Computed values

formula  symmetry  system  measured  theory  remark  ΔH_f [eV/atom]
Sr2CuF6 (strontium copper fluoride)  Cmce  -  -  r2SCAN  -  -3.45
c-In2O3  -  -  formation enthalpy = -926 kJ/mol (bixbyite)  r2SCAN  -  -1.85
GeK4Se4  P-43n  -  -  r2SCAN+rVV10  -  -1.19
MgRu2O6 (magnesium ruthenium oxide)  P42/mnm  -  -  r2SCAN  -  -1.53
Ca2Ru0.5Sb1.5O7  Fd-3m  random-alloy phase  -  r2SCAN  -  -2.23
Mo0.487W0.513S2  R3m  random alloy  -  r2SCAN+rVV10  -  -0.95
intermetallic Fe2Co3Ni2  C2/m  -  -  r2SCAN  -  -0.04
Cu0.746Au0.254  Fm-3m  random alloy  -  r2SCAN  -  0.00
Sn0.375Ge0.625Se  Pnma  random-alloy phase  -  r2SCAN+rVV10  -  -0.31
CrN (chromium nitride)  Immm  -  CrN (Fm-3m): formation enthalpy = -123.4 kJ/mol, or -0.6395 eV/atom  r2SCAN  -  -0.86
YbSnBr4 (ytterbium tin bromide)  P2/m  -  -  r2SCAN+rVV10  -  -1.49
double perovskite Ca3O6W  -  -  formation enthalpy = -2930 kJ/mol, or -3.04 eV/atom (298 K, thermochemical tables)  r2SCAN  -  -3.06
V2MoO8 (vanadium molybdenum oxide)  Cmm2  -  -  r2SCAN+rVV10  -  -2.31
Ba3(AsO4)2  R-3m  -  formation enthalpy = -3421.7 kJ/mol (298.15 K)  r2SCAN  -  -2.52
GdSc0.25Ti0.75O3  Pnma  random-alloy phase  -  r2SCAN+U  -  -3.63
α-AlCaF5  -  -  -  r2SCAN  -  -4.03
V3Si0.75Ir0.25  Pm-3n  random-alloy phase  -  r2SCAN  -  -0.52
RbHg2NpBr8 (rubidium mercury neptunium bromide)  P-1  -  -  r2SCAN+rVV10  -  -1.20
intermetallic CaGa2  P63/mmc  -  formation enthalpy = -116 kJ/mol (give or take 0.05, at 298 K, by liquid-gallium solution calorimetry)  r2SCAN  -  -0.60
TiTeSe  P-3m1  random-alloy phase  -  r2SCAN+rVV10  -  -1.06
CePdAs  P63/mmc  -  -  r2SCAN  -  -1.33
β-Bi2O11Ti4  -  -  -  r2SCAN  -  -2.75
NiAsS  P213  -  -  r2SCAN  -  -0.38
CuMg9O10 (copper magnesium oxide)  C2/m  -  -  r2SCAN  -  -2.72
Ti2AlC0.5N0.5  P63/mmc  random alloy  -  r2SCAN  -  -1.05
Y2AlCrO6 (yttrium aluminum chromium oxide)  P21/c  -  -  r2SCAN+U  -  -3.47
Sr3Ta2O8 (strontium tantalum oxide)  C2/c  -  -  r2SCAN  -  -3.24
O8S2Sb  P-3m1  -  -  r2SCAN+rVV10  -  -1.23
La3Nb0.7Sb0.3O7  Cmcm  random alloy  -  r2SCAN  The cell didn't keep the structure that is given, since the atoms of one kind of site moved 0.17 Å together, so its values are those of a distorted form  -3.45
C3NTi4  Pm-3m  -  -  r2SCAN  -  -1.26
CdSi0.75Ge0.25As2  I-42d  random-alloy phase  -  r2SCAN+rVV10  -  -0.17
Ag2HgSnTe4 (silver mercury tin telluride)  I-42m  -  -  r2SCAN+rVV10  -  -0.14